formula	space group	case	method	volume [Å³/atom]	expt.
B7N4P3	I-4m2	+2% uniaxial strain along [100]	PET-MAD-S 1.6 (machine-learned potential)	8.2	-
BaSrZr2O6	Imm2	-2% uniaxial strain along [100]	rSCAN	14.2	-
La6Se8Y	Fm-3m	-	HSE06	29.5	-
rhombohedral IKO3	R3m	-	PBEsol	17.1	IKO3 (P1): volume = 17.76 Å³/atom (diffraction)
AlMg3Pd4	Im-3m	-	mBEEF	15.0	-
F6K2Pt	P-3m1	-	r2SCAN	14.6	volume = 14.81 Å³/atom (diffraction)
Te3Zr	Cmcm	at 4.5 gigapascals	rev-vdW-DF2	26.9	Te3Zr (P21/m) at ambient pressure: volume = 28.95 Å³/atom (293 K, diffraction)
CaF2	P63/mmc	-	PBEsol	12.0	CaF2 (Fm-3m): volume = 13.50 Å³/atom (100 K, diffraction)